formula & space group & case & functional & remark & result & measured \\
\hline
LaTiO2N & I212121 & - & DFT-r2SCAN & - & volume per atom 12.3 A^3/atom & - \\
(001) Li6Si2O7 surface & P-421m & - & DFT-r2SCAN & - & IP 6.28 eV & - \\
chalcopyrite AgGaS2 & I-42d & - & AMSET without the carriers' screening of phonons (r2SCAN's bands fitted to HSE06's, with spin-orbit coupling) & - & hole mobility at 600 K (AMSET) 6 cm²/Vs; peak thermoelectric power factor (PF) for holes calculated with AMSET at 600 K 10.3 μW/(cm K²); AMSET thermopower at 600 K for 10¹⁹ cm⁻³ hole doping 489 μV/K; peak p-type ZT at 600 K with an assumed lattice thermal conductivity 0.43; AMSET hole mobility along the second-best axis at 600 K 5 cm²/Vs; inverse hole lifetime due to polar phonons in the impurity-free crystal at 600 K 209.3 per ps & - \\
LuMoO4 & C2/c & temperature: 300 & Boltzmann equation in the hybrid HSE06 & without scattering by spins & HSE06-BTE ⟨κl⟩ at 300 K 5.25 W/(m K); lattice contribution to the thermal conductivity at 300 K, minimized over direction (Boltzmann equation, HSE06 hybrid functional) 4.42 W/(m K); ratio of largest to smallest principal lattice thermal conductivity at 300 K from the phonon Boltzmann equation at the HSE06 level 1.31 & - \\
AgGaTeS & Cc & - & derived from AMSET without the carriers' screening of phonons (r2SCAN's bands fitted to HSE06's, with spin-orbit coupling), and from the phonons' Boltzmann equation (r2SCAN+rVV10) & - & figure of merit zT at 600 K and optimal hole doping, with κl scaled from its 300 K value 0.52 & - \\
SiSe & Cmc21 & - & DFT-r2SCAN & - & volume per atom 25.6 A^3/atom & - \\
Y5Ir4Ge10 & P4/mbm & (310) surface & DFT-r2SCAN & - & electron work function 4.54 eV & - \\
fluorite-type SrCl2 & Fm-3m & - & DFT-r2SCAN & - & net magnetic moment μ 0.00 μB/atom & - \\
MoCo3 & P-6m2 & - & DFT-r2SCAN & - & formation energy from the elements 0.26 eV/atom & MoCo3 (P63/mmc): formation enthalpy -21.2 kJ/mol (298 K, solid-electrolyte emf data) \\
P & P63/mmc & - & r2SCAN+D4 & - & density 2.10 g/cm^3; energy relative to competing phases 81 meV atom⁻¹ & P (white (alpha, phosphorus I), cubic, I-43m): density 1.8232 g/cm³ (single crystal, given as specific gravity) \\
MgTa2O6 & Pc & - & r2SCAN+U & - & formation energy from the elements -3.18 eV/atom & - \\
CuHg2GaS4 & I-42m & - & DFT-r2SCAN & - & Debye-averaged speed of sound 2.10 km s⁻¹; maximum speed of sound in any direction 4.19 km s⁻¹; minimum sound velocity over all directions 1.49 km s⁻¹; longitudinal acoustic impedance of the polycrystalline aggregate 24.8 MRayl; Cahill minimum thermal conductivity κ_min at 300 K 0.52 W/(m K) & - \\